Compound & Space group & Case & Theory & Result \\
\hline
tetragonal MnNi16Si7O32 & P-42m & - & r2SCAN+U & mass density 5.36 g/cc; energy relative to competing phases 25 meV/atom \\
orthorhombic MoLaO3 & Pnma & - & r2SCAN+U & total magnetic moment per atom 0.00 μ_B/atom \\
monoclinic Ti4B2O11 & P2/c & - & r²SCAN & formation energy from the elements -3.03 eV/atom \\
orthorhombic W2CuO6 & Immm & - & r2SCAN+U & average volume per atom 11.6 Å³ per atom \\
monoclinic Cd2Pd5Mn & C2/m & - & r²SCAN & bulk modulus B 141 GPa \\
monoclinic Ru8ThNd7O24 (1 0 -1) & Pm & - & r²SCAN & surface energy per unit area 1.44 J/m² \\
KTl3V2O7 & P3 & - & HSE & theoretical bandgap energy 3.23 eV \\
Cd9Te7Se2 & F222 & interstitial Ag & r2SCAN+rVV10 & lattice volume expansion due to a single silver interstitial 18.6 Å^3; Ag-induced change in net cell magnetic moment (one atom added) 0.00 μB \\
hexagonal Pt2Fe3La & P6/mmm & - & r²SCAN & average volume per atom 17.4 Å³ per atom \\
trigonal MgSnF6 (magnesium hexafluorostannate) & P-31c & - & HSE & theoretical direct gap E_g^dir 7.71 eV \\
rhombohedral NbInHg2O6 & R-3 & - & r²SCAN & shear modulus 68 GPa; E-modulus 182 GPa \\
tetragonal Ta2Ca3O8 & I4_1/a & - & r²SCAN & total magnetic moment per atom 0.00 μ_B/atom \\
BeScAlO4 & Pnma & - & r²SCAN & bulk modulus B 210 GPa \\
Li3SrAlO4 & P-1 & - & an estimate of Ce³⁺'s light (PBEsol ΔSCF and a learned potential's force constants, scaled to measurement) & estimated photon energy of 5d → 4f emission from trivalent cerium 2.63 eV \\
orthorhombic Zr4Si4As2SeS & Amm2 & - & r²SCAN & shear modulus 71 GPa; E-modulus 178 GPa \\
monoclinic CuNdTe2 & P2_1/c & - & r2SCAN+rVV10 & formation energy from the elements -1.10 eV/atom \\